Computed values

In the lab, Co3CdN (Pm-3m) shows a volume of 11.34 Å³/atom (diffraction). Calculations on Co3CdN in Pm-3m with r2SCAN yield a cell volume per atom of 11.2 Å3/atom. With PBEsol, we obtain for Au2 B2 S1 Se1 Te2 in C2, no. 5 a cell volume per atom of 19.9 Å3/atom. Experimentally, Mg3BN3 (P63/mmc) at ambient pressure has a volume of 12.46 Å³/atom (diffraction). With PET-MAD-S 1.6 (machine-learned potential), we obtain for Mg3BN3 in P4/mmm (at 16 GPa) a cell volume per atom of 9.6 Å3/atom. In experiments on SnO2 (P42/mnm), the volume is 11.92 Å³/atom (diffraction). With BEEF-vdW, we obtain for tin(IV) oxide (SnO2) in Fddd, no. 70 a cell volume per atom of 14.3 Å3/atom. Calculations on B4 In1 N5 in I-4m2, no. 119 with r2SCAN yield a cell volume per atom of 7.4 Å3/atom. With r2SCAN, we obtain for C2 Co4 Cu1 Fe1 Sc2 in I4/mmm, no. 139 (pressure: 8 GPa) a cell volume per atom of 10.7 Å3/atom. With HSE06, we obtain for Cs1 Li2 Rb1 Se4 Zr1 in P2, no. 3 a cell volume per atom of 31.8 Å3/atom. Experiment gives TlBiS2 (R-3m) a volume of 26.59 Å³/atom (295 K, diffraction). With PBEsol, we obtain for thallium bismuth disulfide (TlBiS2) in R-3m, no. 166 a cell volume per atom of 26.1 Å3/atom.